Computed values

We ran PBEsol+DMFT on RuNi2Pt2Pd [I-4m2] and found that its calculated band gap is 0.00 eV.
When MnBPb [P21/m] (magnetic moments in a 90° spiral) is calculated with GGA-PBEsol, the DOS within ~0.4 eV of EF is 0.796 states/eV per atom, the highest spin magnetic moment among all atomic sites is 2.020 μB and the energy difference ΔE with respect to the FM-initialised solution is 74.89 meV per Mn atom.
When C2H8CoN2O4Te2 [P21/c] (at 8 GPa) is calculated with r2SCAN+rVV10, the cell volume per atom is 10.4 Å^3/atom.
We ran PET-OMAD-S (machine-learned potential) on Ta5Nb3 [P4/mmm] and found that its heat of formation is 0.00 eV atom⁻¹.
We ran DFT-LDA on Fe5RhPt2 [I4/mmm] and found that its DOS within ~0.2 eV of EF is 1.340 states/eV per atom, its spin polarisation near the Fermi level is 3.38 % and its highest spin magnetic moment among all atomic sites is 2.499 μB.
We ran GGA-PBEsol on TlSe-type InGaSe2 [I4/mcm] and found that its cell volume per atom is 24.5 Å^3/atom.
When Co2Ag3Cu3 [Amm2] is calculated with SCAN+rVV10 (remark: doubtful: it includes the strain energy of another functional's geometry), the heat of formation is 0.24 eV atom⁻¹.
We ran HSE on Pt4Ag3 [I4/mmm] and found that its calculated band gap is 0.00 eV.
When Nb2Co3Mo [R-3m] is calculated with HISS, the DOS within ~0.2 eV of EF is 0.468 states/eV per atom.
When CmS2 [P21/m] (uniaxial strain ∥ [001]: +0.8%) is calculated with PBEsol+D4, the calculated band gap is 0.00 eV.
When CO2 [Pa-3] is calculated with r2SCAN+D3(BJ) (remark: doubtful: two programs disagree under rVV10), the cell volume per atom is 13.8 Å^3/atom. Experimentally, CO2 (Pa-3) has a volume of 14.82 Å³/atom (150 K, diffraction).
When Li2Se [Pn-3m] is calculated with AM05 (remark: doubtful: the cell is unstable against strain in DFT), the c11 is 14.82 GPa, the c12 is 17.54 GPa and the c44 is 5.08 GPa.
We ran GGA-PBEsol on CdCr2VO6 [R3] (R3-ordered, unlike-pair fraction 38%) and found that its heat of formation is -1.88 eV atom⁻¹.
We ran r²SCAN on InAl3N2As2 [Cm] (at 3 GPa) and found that its cell volume per atom is 16.5 Å^3/atom.
When IrPtNi3Al5 [P4mm] is calculated with DFT-LDA (remark: doubtful: it includes the strain energy of another functional's geometry), the heat of formation is -0.83 eV atom⁻¹.
When CaAl2ZrO6 [R3] is calculated with MACE-MPA-0+D3(BJ) (machine-learned potential), the bulk modulus is 155 GPa.
We ran GGA-PBEsol on WO3 [P-421m] (+1.5% biaxial strain in the (110) plane) and found that its strain-induced change in total energy is 4.458 meV/atom and its average in-plane stress (tensile positive) is 3.575 GPa.
When YSc2Pd3 [P4/mmm] ((001) biaxial strain, ε∥ = +1.6%, ε⊥ = 0) is calculated with vdW-DF-C09, the DOS within ~0.2 eV of EF is 0.701 states/eV per atom.
When RuGe2 [P4/mmm] is calculated with MACE-MPA-0 (machine-learned potential), the cell volume per atom is 16.2 Å^3/atom.
When Cs6H4ClF [C2/m] is calculated with GGA-PBEsol, the ΘD (elastic) is 146.7 K.
When Ni2TeSe3 [R-3m] is calculated with r2SCAN+D3(BJ), the heat of formation is -0.28 eV atom⁻¹.
We ran PET-OMat-S (machine-learned potential) on Hf5IrIn4 [P4/mmm] (remark: without LO-TO splitting) and found that its highest Γ-point phonon frequency is 159 cm-1.
We ran r²SCAN on BiSbOTe2 [Cmc21] and found that its volumetric mass density is 7.075 g/cm³, its average nearest-neighbor distance is 2.539 Å, its lattice parameter a is 4.090 Å, its unit cell dimension b is 16.49 Å, its unit-cell parameter c is 8.381 Å and its mean first-shell distance ⟨R⟩ for the Te site is 3.189 Å.
We ran EAM (force field) on Co4Cu [R-3m] and found that its bulk modulus is 161 GPa.
When Ni3Ir2Co5 [P3m1] (keeping the Ru3Ir2Co5 lattice) is calculated with GGA-PBEsol, the average nearest-neighbor distance is 2.509 Å and the average distance from the Ni site to its 12 nearest neighbors is 2.589 Å.
We ran r²SCAN on Ca2Pd2Sn3Pb [Cm] and found that its cell volume per atom is 23.8 Å^3/atom.
When Fe4CoMn3B4 [Amm2] is calculated with r²SCAN, the volumetric mass density is 7.227 g/cm³, the average nearest-neighbor distance is 2.114 Å, the lattice parameter a is 7.264 Å, the unit cell dimension b is 4.270 Å, the unit-cell parameter c is 7.265 Å and the average distance from the Mn site to its 15 nearest neighbors is 2.528 Å.
When ZnInSbTe [R3m] is calculated with optPBE-vdW, the heat of formation is -0.25 eV atom⁻¹.
We ran vdW-DF2 on CdGa4Sb4S [R3m] (uniaxial strain ∥ [11-20]: +0.8%) (remark: doubtful: the gap is so narrow that the bands may be crossed or inverted) and found that its calculated lowest direct bandgap is 0.058 eV.
We ran PET-OMAD-S (machine-learned potential) on Ga5Al3AsSb7 [Pmm2] and found that its cell volume per atom is 27.9 Å^3/atom.
We ran GGA-PBEsol on CaPb2Te3 [I4/mmm] and found that its calculated lowest direct bandgap is 1.040 eV.
When Ti3NbSi2 [Fmm2] is calculated with GGA-PBEsol, the DOS within ~0.4 eV of EF is 0.600 states/eV per atom.